When GaPtMn [P6<sub>3</sub>/mmc] (-0.8% biaxial strain in the (0001) plane) is calculated with LDA, the cell volume per atom is 13.6 Å^3/atom. Experimentally, unstrained GaPtMn (P63/mmc) has a volume of 15.08 Å³/atom (diffraction).
When Ta<sub>2</sub>Nb<sub>3</sub>V<sub>2</sub>C<sub>7</sub> [R3m] (-3% uniaxial strain along [0001]) is calculated with r2SCAN, the cell volume per atom is 10.4 Å^3/atom.
When CuSnF6 [R-3] (+2% uniaxial strain along [0001]) is calculated with PBEsol, the cell volume per atom is 13.4 Å^3/atom. In experiments on unstrained CuSnF6 (R-3), the volume is 13.12 Å³/atom (diffraction).
We ran PET-OMat-S (machine-learned potential) on LiC [Immm] and found that its cell volume per atom is 11.7 Å^3/atom. As measured, it has a volume of 11.99 Å³/atom (diffraction).
We ran PBEsol on Cs<sub>2</sub>TeI<sub>6</sub> [Fm-3m] (+2% uniaxial strain along [111]) and found that its cell volume per atom is 44.0 Å^3/atom.
When NbLiO<sub>2</sub> [P6<sub>3</sub>/mmc] (+3% biaxial strain in the (0001) plane) is calculated with r2SCAN, the cell volume per atom is 10.0 Å^3/atom. In experiments on unstrained NbLiO2 (P63/mmc), the volume is 9.66 Å³/atom (diffraction).
When HfW2VO8 [P-4m2] is calculated with r2SCAN, the cell volume per atom is 12.0 Å^3/atom.
When W<sub>2</sub>Ta<sub>5</sub>C<sub>7</sub> [R-3m] (+1.5% biaxial strain in the (0001) plane) is calculated with PET-OMat-S (machine-learned potential), the cell volume per atom is 11.2 Å^3/atom.
When NbWO4 [Cmmm] is calculated with PBE, the cell volume per atom is 11.6 Å^3/atom.
When CdHgIn2Al2O8 [Pm] (-2.4% biaxial strain in the (001) plane) is calculated with AM05, the cell volume per atom is 12.2 Å^3/atom.
We ran PBEsol on B20 MnSi [P213] and found that its cell volume per atom is 11.3 Å^3/atom. Measurements on it find a volume of 11.82 Å³/atom (diffraction).
When InY<sub>3</sub>O [Pm-3m] is calculated with r2SCAN+rVV10, the cell volume per atom is 21.5 Å^3/atom.
We ran MACE-MPA-0 (machine-learned potential) on InBiLa<sub>2</sub>O<sub>6</sub> [P-6m2] and found that its cell volume per atom is 17.1 Å^3/atom.
We ran PBEsol on GaAuIn<sub>2</sub>P<sub>4</sub> [Pmm2] (-1.2% biaxial strain in the (100) plane) and found that its cell volume per atom is 22.5 Å^3/atom.
We ran rigid-ion Morse (force field) on ordered Ge<sub>0.5</sub>Si<sub>0.5</sub>O<sub>2</sub> [C2] and found that its cell volume per atom is 17.6 Å^3/atom.
When Sn [Pm-3m] is calculated with PW91, the cell volume per atom is 29.9 Å^3/atom. Experiment gives Sn (I41/amd) a volume of 27.05 Å³/atom (diffraction).
When Li2TaNbO6 [R3] (+0.8% uniaxial strain along [11-20]) is calculated with PBEsol, the cell volume per atom is 10.6 Å^3/atom.
We ran LDA on AgInO [Cmme] and found that its cell volume per atom is 17.1 Å^3/atom.
We ran GFN1-xTB (tight binding) on PtNbS<sub>4</sub> [P2/m] (remark: doubtful: it relaxed to a cell whose proportions differ from the given one's by over 8%) and found that its cell volume per atom is 16.3 Å^3/atom.
When MnFe2Ni9 [Cmmm] (+3% biaxial strain in the (100) plane) is calculated with MEAM (force field), the cell volume per atom is 11.7 Å^3/atom.
We ran MACE-MPA-0 (machine-learned potential) on ordered Sn<sub>0.5</sub>Si<sub>0.5</sub>O<sub>2</sub> [I-4m2] and found that its cell volume per atom is 11.6 Å^3/atom.
When Pb5V4SnO15 [Cm] is calculated with PBE+U, the cell volume per atom is 14.8 Å^3/atom.
We ran PBEsol on ZrSi<sub>3</sub>CGe<sub>3</sub> [Pmm2] and found that its cell volume per atom is 19.4 Å^3/atom.
We ran PET-MAD-S 1.6 (machine-learned potential) on Al<sub>6</sub>WTi [P4/mmm] and found that its cell volume per atom is 15.1 Å^3/atom.